Simulation summary

formula, space group, system, method, remark, result, experiment
Cd4SnS3Te2, I4mm, at 1 GPa, r²SCAN, -, change in volume -1.859 %, -
MgCdSSe, P3m1, -1.2% biaxial strain in the (10-10) plane, PBE, -, "energy relative to the unstrained cell 1.871 meV/atom; mean in-plane stress, positive in tension -0.867 GPa", -
antiperovskite La3AlC, -, +1.5% biaxial strain in the (001) plane, PBE, -, density 5.261 g/cm³; mean distance to the nearest neighbour 2.826 Å; shortest distance from C to its first shell of neighbours 2.579 Å; longest distance from C to its first shell of neighbours 2.640 Å; strain normal to the (001) plane -0.846 %, -
PbZnS2, R-3m, -, PBE, -, shear modulus (Hill average) 15.24 GPa; Young's modulus (Hill average) 42.48 GPa; elastic constant C11 85.32 GPa; elastic constant C12 61.36 GPa; elastic constant C13 49.02 GPa, -
Y3LuO6, R3, -, PBE, -, volume 14.5 Å³/atom, -
Ba2BiTaO6, R-3, +2% uniaxial strain along [0001], optB88-vdW, -, volume 16.3 Å³/atom, -
CsW2O6, Fd-3m, -1% biaxial strain in the (001) plane, PBEsol, doubtful, density of states within about 0.4 eV of the Fermi level 0.502 states/eV per atom, -
TiSiC2, P63mc, -, PBE, -, formation energy -0.14 eV/atom, -
MnFeNi, I4mm, +1.5% biaxial strain in the (001) plane, PBEsol, "doubtful: the cells may be in different spin or electronic states, so their differences needn't come from the stated change", magnetic moment 0.21 μB/atom, -
GeTiO4, Cmmm, -, LDA, -, calculated band gap 1.16 eV, -
Zn2GaIn3O8, R-3m, +2.4% biaxial strain in the (0001) plane, AM05, -, volume 12.6 Å³/atom, -
GaTe, -, "2D sheet, +1.6% biaxial strain in its plane", LDA, -, electron effective mass 0.26 m_e, -
TiSi3O8, R-3m, R-3m order with 38% unlike pairs, PBE, -, volume 19.3 Å³/atom, -
Pb2HfTiO6, P4mm, -, PBEsol+U, -, volume 13.3 Å³/atom, -
NaYbS2, R-3m, -, PBE, -, density 4.885 g/cm³; mean distance to the nearest neighbour 2.759 Å; lattice constant a 3.914 Å; lattice constant c 20.00 Å; mean distance from the S site to its 6 nearest neighbours 2.812 Å, a = 3.904 Å (tabulated as the in-plane octahedron edge)
Ta2VC3, P-3m1, -2.4% uniaxial strain along [0001], optB88-vdW, -, density of states within about 0.2 eV of the Fermi level 0.419 states/eV per atom, -